First-principles data

Formula, Symmetry, Case, measured, Functional, Result
thorium(IV) nitride, R-3m, -, volume = 16.96 Å³/atom (diffraction), BLYP, volume 18 Å³ per atom
dichromium nitride, P-31m, on the r2SCAN structure, formation enthalpy = -30.5 kcal/mol (298 K), RPA, energy of formation -0.4 eV per atom
osmium, P63/mmc, -, volume = 13.98 Å³/atom (diffraction), PBE, volume 14 Å³ per atom
scandium aluminate perovskite, Pnma, -, "bulk modulus = 232 GPa (orthorhombic perovskite, 298 K)", "PET-MAD, Reuss's bound at 300 K, on a structure that the potential relaxed and DFT didn't", bulk modulus 204 GPa